r²SCAN predicts that the Ti-Cr-Pt compound Ti3CrPt12 [P4/mmm, No. 123] has a lattice constant a of 3.917 Å and a lattice constant c of 15.67 Å.
r²SCAN gives the (0 1 0) facet of yttrium palladium germanide Y2PdGe [Amm2, No. 38] (7.7 Å film) a calculated band gap of 0.0 eV.
r²SCAN gives the (10-10) surface of MnAl5 [P-62m] (4.0 Å film) (remark: doubtful) a work function of 4.1 eV.
HSE predicts that InAl7As7Sb [Cm] has a calculated widest gap near the Fermi level of 1.783 eV and a calculated gap between filled and empty levels of 1.783 eV.
DFT-LDA gives the (1 0 0) facet of rubidium silver indium chloride RbAgInCl6 [C2, No. 5] (3.5 Å film) a work function of 6.2 eV.
HSE gives the (11-20) SrBeAsH surface [P3m1, No. 156] (4.0 Å film) a calculated band gap of 2.3 eV.
PBEsol+SOC gives a neutral Cr-site vacancy (V_Cr) (8-fold site) in Cr-Al compound Cr3Al4 [I4/mmm, No. 139] (35-atom cell) a density of states within about 0.4 eV of the Fermi level of 0.647 states/eV per atom, a net spin moment of the cell of 7.789 μB, a largest spin moment on one atom of 1.918 μB and a largest orbital moment on one atom, in size of 0.006 μB.
GGA-PBEsol gives a Pb dopant on an Ag site (Pb_Ag) in Mg-La-Ag compound Mg8LaAg4 [I4/mmm, No. 139] (12.5% Pb) a density of states within about 0.4 eV of the Fermi level of 0.466 states/eV per atom.
HSE03 gives the (11-20) surface of Co2PtTe6 [P-31m] (10.0 Å film) a density of states within about 0.2 eV of the Fermi level of 0.566 states/eV per atom.
TPSS gives InGa2AlP2N2 [P2, No. 3] a density of states within about 0.4 eV of the Fermi level of 0.083 states/eV per atom.
HSE predicts that a neutral N-site vacancy (V_N) (site 1 of 5) in Ga6Al2N5As3 [P1, No. 1] (32-atom cell) has a density of states within about 0.4 eV of the Fermi level of 0.080 states/eV per atom.
GGA-PBEsol predicts that the Ta-Os-Ru compound Ta12Os3Ru [I4/mmm, No. 139] has a volume of 17 Å³/atom.
DFT-LDA predicts that a Ge dopant on a Ga site (Ge_Ga) in rock-salt gallium monotelluride (1 in 27) (remark: doubtful) has a density of states within about 0.4 eV of the Fermi level of 0.471 states/eV per atom.
rVV10 predicts that a neutral Te-site vacancy (V_Te) in Mg2Al2Se3Te2 [P-3m1, No. 164] (63-atom cell, from the pure elements) has a formation energy of 2.8 eV.
r²SCAN predicts that the (1 1 0) facet of Zr-Cd compound ZrCd [P4/nmm, No. 129] (4.3 Å film) has a density of states within about 0.2 eV of the Fermi level of 1.074 states/eV per atom.
r²SCAN gives InS [I4/mcm] a volume of 26 Å³/atom. Measurements on InS (Pnnm) find a volume of 23.29 Å³/atom (diffraction).
GGA-PBEsol predicts that the (11-20) facet of palladium platinum nickel germanide PdPt2NiGe2 [P3m1, No. 156] (4.0 Å film) has a surface energy of 1.6 J/m2.
HSE gives a neutral Rh-site vacancy (V_Rh) in Rh-Ni compound Rh4Ni [I4/m, No. 87] (30-atom cell, Rh-rich) (remark: doubtful: it includes the strain energy of another functional's geometry) a formation energy of 1.9 eV.
vdW-DF2 predicts that the (010) surface of Pb5SSe2Te2 [Immm] (9.3 Å film) (remark: doubtful: it includes the strain energy of another functional's geometry) has a surface energy of 0.3 J/m2.
r²SCAN gives SrCaCr2O8 [C2/m] a formation energy of -2.4 eV/atom.
r²SCAN gives a Ta dopant on a Ba site (Ta_Ba) in rhombohedral barium bismuth oxide [R-3, No. 148] (1 in 8) a substitution energy of -1.1 eV.
DD-r2SCANH predicts that a neutral Br-on-Cl antisite (Br_Cl) in RbBrCl2 [R-3m, No. 166] (48-atom cell) has a calculated widest gap near the Fermi level of 5.010 eV and a calculated gap between filled and empty levels of 5.010 eV.
rev-vdW-DF2 gives the (1 1 0) facet of cesium rubidium gallium fluoride Cs2RbGaF6 [Fm-3m, No. 225] (9.7 Å film) (remark: doubtful: it includes the strain energy of another functional's geometry) a surface energy of 0.5 J/m2.
HSE gives the (11-20) facet of niobium molybdenum ruthenium carbide NbMoRuC [P-6m2, No. 187] (7.5 Å film) a work function of 3.9 eV.
r2SCAN+D3(BJ) predicts that WMoSe3Te [P-3m1, No. 164] has a lattice constant a of 3.358 Å and a lattice constant c of 26.63 Å.
mBEEF gives Be substituting for Si in orthorhombic SiSe2 [Ibam] (1 in 12) (remark: doubtful: it includes the strain energy of another functional's geometry) a substitution energy of 2.1 eV.
SevenNet-0 (machine-learned potential) gives a Ge dopant on a Ni site (Ge_Ni) in gamma′-trinickel aluminide [Pm-3m, No. 221] (1 in 24) a substitution energy of -0.4 eV.
HISS gives a S dopant on a Se site (S_Se) (site 1 of 2) in La6SnP2Se3 [P-1, No. 2] (1 in 9) a density of states within about 0.4 eV of the Fermi level of 0.284 states/eV per atom.
AM05 gives Ta2WN3 [P-6m2] a density of states within about 0.4 eV of the Fermi level of 0.330 states/eV per atom.
r2SCAN+SOC gives the hafnium tantalum boride HfTaB4 [P6/mmm, No. 191] a volume of 9 Å³/atom.
GGA-PBEsol predicts that a neutral Cd-on-Te antisite (Cd_Te) (site 4 of 4) in CdZn4SeTe4 [Cm, No. 8] (30-atom cell) has a mean outward shift of the defect site's first shell of neighbours of 0.045 Å and a largest shift of a host atom of 0.125 Å.
r2SCAN+rVV10 gives NbW3Se5Te3 [P1, No. 1] a lattice constant a of 3.430 Å, a lattice constant b of 5.942 Å and a lattice constant c of 13.87 Å.